Computed values

Crystal  Space group  System  Theory  Remark  Result  experiment
tetragonal GaAl4As4Bi  #119  -  r²SCAN  -  density 4.655 g/cm³; mean distance to the nearest neighbour 2.496 Å; lattice constant a 4.105 Å; lattice constant c 29.05 Å; mean distance from the Bi site to its 4 nearest neighbours 2.668 Å  -
rhombohedral Mo3V3Sb2  #155  -  HISS  -  volume 15.1 Å³ per atom  -
rhombohedral CaSrNCl  #160  -  PET-MAD-S 1.6 (machine-learned potential)  -  bulk modulus 55 GPa  -
Na5H3F2  C2/m  -  r²SCAN  -  mean electron mass 0.71 electron masses  -
monoclinic CuCrTe4  #10  (100)-plane biaxial strain: +3%  r²SCAN  -  lowest optical phonon at the zone centre (negative if imaginary) 49.77 cm⁻¹  -
rhombohedral silver aluminium diselenide  #166  -  PBEsol  -  elastic constant C33 233.8 GPa; elastic constant C44 1.94 GPa; Poisson's ratio (Hill average) 0.388  -
monoclinic TiCdCu2S2Se2  #5  -  MS-PBEl  doubtful: it includes the strain energy of another functional's geometry  energy of formation -0.57 eV per atom  -
orthorhombic Zn3CdSeTe3  #38  -  PBEsol  doubtful: the gap is so narrow that the bands may be inverted  hole mass (harmonic mean over directions) 0.133 m_e  -
cubic Sr3NF3  #221  -  PBEsol  -  elastic constant C44 33.43 GPa; Poisson's ratio (Hill average) 0.234; longitudinal speed of sound in a polycrystal 5.402 km/s; transverse speed of sound in a polycrystal 3.184 km/s; elastic Debye temperature 392.7 K  -
cubic Sn6SiO8  #216  -  LAK  -  onset of strong absorption (10 per μm) 3.206 eV; reflectance at 589 nm 18.13 %; refractive index at 589 nm 2.483; extinction coefficient at 589 nm 0.007; refractive index at 193 nm 1.522; extinction coefficient at 193 nm 1.074  -
tetragonal Cs2SCl4Br2  #139  -  r²SCAN  -  mean electron mass 0.60 electron masses  -
tetragonal PdCoMn4Mo6  #139  -  PET-OMat-S (machine-learned potential)  -  volume 13.7 Å³ per atom  -
tetragonal SnIn2MgAs4  #121  (001)-plane biaxial strain: +0.5%  r²SCAN  without LO-TO splitting  top optical phonon 287 cm⁻¹  -
tetragonal PtTa  #123  -  PBEsol  without LO-TO splitting  top optical phonon 162 cm⁻¹  -
beta-TaNO  P21/c  -  SG4  -  mean electronic relative permittivity 8.855; long-wavelength refractive index (mean over directions) 2.976  -
WP  P-6m2  -  PBEsol  -  resistivity at 300 K 9.7 μΩ cm  WP (orthorhombic MnP-type (B31), Pnma): resistivity = 40 μΩ cm (single crystal, 295 K, four-probe resistivity)
WMoGe2Si2  Amm2  -  r²SCAN  -  resistivity at 300 K 19.7 μΩ cm  -
tetragonal SnGaCo2Fe8  #139  -  PBEsol+DMFT  -  largest lasting moment of a d shell in the paramagnet 2.363 μB; largest instantaneous moment of a d shell 2.658 μB  -
NaYS2  R3m  -  PBEsol  -  energy of formation -1.85 eV per atom  -
Ta2AlC  Cm  -  r²SCAN  -  volume 14.3 Å³ per atom  -
nisbite (nickel diantimonide)  -  -  r²SCAN  -  density of states within about 0.2 eV of the Fermi level 0.392 states/eV per atom; Drude plasma energy (mean over directions) 4.878 eV  -
tetragonal ZnCdMg2O4  #115  -  r²SCAN  -  lowest optical phonon at the zone centre (negative if imaginary) 78.93 cm⁻¹; mean electronic relative permittivity 3.695; long-wavelength refractive index (mean over directions) 1.922  -
trigonal Bi2SrO6  #162  +4.5% biaxial strain parallel to (10-10), zero out-of-plane strain  LDA  -  calculated smallest direct gap 1.322 eV  -
rhombohedral Mo3CrZrTa  #160  -  HSE06  -  volume 16.6 Å³ per atom  -
orthorhombic AgRu3Ti4  #47  in the unit cell of Ti4Ru3Cu  LDA  -  calculated band gap 0.00 eV  -
rhombohedral Ir4Sb4TeSe3  #146  -  PBEsol  -  volume 20.3 Å³ per atom  -
orthorhombic Pb2CaTe3  #71  -  PET-OMat-S (machine-learned potential)  -  volume 34.7 Å³ per atom  -
cubic Mg3AsCl3  #221  -  N12  -  elastic constant C44 33.30 GPa; Poisson's ratio (Hill average) 0.228; longitudinal speed of sound in a polycrystal 5.795 km/s; transverse speed of sound in a polycrystal 3.438 km/s; elastic Debye temperature 414.7 K  -
tetragonal TiSrSb  #139  -  PBEsol  without LO-TO splitting  top optical phonon 225 cm⁻¹  -
rhombohedral GaInLa2O6  #148  -  WC  -  hole mass (harmonic mean over directions) 1.462 m_e  -
cubic SnCdCs2Br6  #225  -  PBEsol  -  mean electron mass 0.24 electron masses  -
Ti4RuCu  P4/mmm  -  PBEsol  -  density of states within about 0.2 eV of the Fermi level 0.804 states/eV per atom; shear modulus (Hill average) 74.62 GPa; Young's modulus (Hill average) 192.6 GPa; elastic constant C11 284.6 GPa; elastic constant C12 88.71 GPa; elastic constant C13 113.9 GPa  -